compound, symmetry, system, functional, remark, computed smallest direct gap [eV], lab value
InGaAl₂O₆, Cm, uniaxial strain ε = -2% along [100], HSE06@PBE, -, 4.612, -
Cd2ZnS3, Imm2, at 3 GPa, HSE06@PBE, -, 2.303, -
wurtzite BeO, P63mc, +2.4% biaxial strain in the (10-10) plane, PBE+D3, -, 7.149, unstrained BeO (P63mc): band gap 10.6 eV
β-AgAlO₂, -, -1.2% biaxial strain parallel to (010), DFT (PBEsol), -, 1.011, -
Al₃As₂Sb, Cm, +1% biaxial strain parallel to (001), HSE06@PBE, -, 1.762, -
ScInGa₂O₆, P3̄m1, -2% biaxial strain parallel to (101̄0), hybrid DFT (HSE06), -, 4.142, -
brizziite (NaSbO₃), -, +1.2% biaxial strain parallel to (0001), HSE06@PBE, -, 4.258, "unstrained NaSbO3 (ilmenite, R-3): band gap 3.6 eV"
Ge₂Y₂Te₅, P3̄m1, -1.5% biaxial strain parallel to (0001), rVV10, -, 1.027, -
Sn₇Si, P3m1, +1.5% biaxial strain parallel to (0001), PBE0, doubtful, 0.410, -
MgTe, F4̄3m, -, DFT (PBEsol), -, 2.303, band gap 3.67 eV (2 K)
Sb2STe2, R3m, -, PBE+D3, -, 0.450, -
ScTaPd₂Pb₂, R3m, -, GW (G0W0 from PBEsol), -, 0.986, -